Computed values

Zn5Se4Te (I-4m2), (100) surface, 6.2 Å film by DFT-PBE => mean NN distance 2.459 angstrom, slab thickness d between the centres of the outermost atoms 4.722 angstrom, closest atom–atom distance 2.427 angstrom
HfN₂V (P6̄m2) by DFT-PBEsol => lattice parameter a 3.564 angstrom, lattice constant c 4.285 angstrom, ρ 9.069 g/cc, mean NN distance 2.058 angstrom, closest atom–atom distance 2.058 angstrom
SrCaMo2O8 (I-4) by DFT-PBEsol => conduction-band effective mass 2.46 m₀
wurtzite AsGa, (101̄0) surface, d_slab = 13.9 Å by GLLB-SC => theoretical minimum direct band gap 1.510 eV; vs measured: bulk AsGa (F-43m): band gap 1.43 eV (bulk)
MgSnN2 (P3m1) by PET-OMAD-S+D3(BJ) (machine-learned potential) => V/N 14 Å3/atom
Zr2BC2 (Fmmm) by DFT-PBEsol => V/N 12 Å3/atom
BiSbSe₄Tl₂ (C2/m), (010) surface, d_slab = 6.3 Å by DFT-PBEsol => vacuum work function 4.3 eV
orpiment (As₂S₃), isolated sheet, thickness 1 layer by HSE06@PBE => electron affinity 3.3 eV
IrLaP (I4₁md), (110) surface, d_slab = 8.7 Å by r2SCAN+D3(BJ)-ATM => vacuum work function 3.4 eV
InN₄Sc₂Y (R3̄m) by PET-OMat-S (machine-learned potential) => C44 91.18 GPa
CdO₄Zn₃ (Amm2), copper dopant on a zinc site (CuZn) (site 2 of 2), 16.7% Cu doping by DFT-PBEsol => net spin magnetisation per cell 1.01 Bohr magnetons, largest single-site spin moment (m_max) 0.560 Bohr magnetons
Cu3Al (Pmmn), (001) surface, 13.7 Å film by DFT-PBEsol => density of electronic states g(E) within roughly 0.2 eV on either side of the Fermi level 0.302 states/eV per atom
Si2SnGe (Pmm2), Al substituting for Si (next to 4 Sn), 1 in 12 by r2SCAN+rVV10 (remark: doubtful: it includes the strain energy of another functional's geometry) => energy of substitution 0.5 eV
CdMg₂Te₅Zn₂ (Imm2), (010) surface, d_slab = 4.4 Å by DFT-PBEsol => electron affinity 3.4 eV
wurtzite AlN by PBE+D3(BJ) => theoretical minimum direct band gap 4.141 eV; vs measured: band gap 5.9 eV
Hg₈S₃SeTe₄ (P3m1) by PET-OMat-S (machine-learned potential) => highest phonon frequency at q = 0 for the cell used in the calculation 230.4 cm⁻¹, alloy formation enthalpy from the P3m1 parent compounds Hg₂SeTe and Hg₂STe -0.297 meV per atom
FeHf₂NiO₆ (R3), gallium dopant on a hafnium site (GaHf) (site 1 of 2), 25% Ga doping by DFT-r2SCAN => theoretical gap between the highest occupied and lowest unoccupied levels 0.000 eV
MgO₃Zn₂ (P3m1), (112̄0) surface, d_slab = 6.4 Å by DFT (LDA) => mean NN distance 1.882 angstrom, slab thickness d between the centres of the outermost atoms 4.815 angstrom, closest atom–atom distance 1.829 angstrom
In2Ga2AsSb3 (P1), Cd substituting for Ga (next to 4 Sb), 1 in 8 by DFT-PBEsol => theoretical gap between the highest occupied and lowest unoccupied levels 0.000 eV
Al₄Mg (P1̄), (010) surface, d_slab = 14.1 Å by DFT (LDA) (remark: doubtful: it includes the strain energy of another functional's geometry) => E_surf 1.0 J m-2
InSb-I by WC => V/N 35 Å3/atom; vs measured: volume 33.98 Å³/atom (diffraction)
H₃ISr₂ (P3̄m1), neutral hydrogen vacancy (VH) (12-fold site), periodic cell with 24 atoms by PBE+D4 (remark: doubtful: the moment doesn't fit the electron count, so bands are partly filled on this k-mesh) => theoretical maximum gap around the Fermi energy 1.956 eV, theoretical gap between the highest occupied and lowest unoccupied levels 0.000 eV
YRu2Si2 (I4/mmm), Hf substituting for Y, 1 in 5 by DFT-PBEsol => energy of substitution 0.9 eV
trirutile MgO₆Sb₂, nitrogen dopant on an oxygen site (NO) (site 1 of 2), substitution level 1/24 by DFT-PBEsol => net spin magnetisation per cell 1 Bohr magnetons, largest single-site spin moment (m_max) 0.643 Bohr magnetons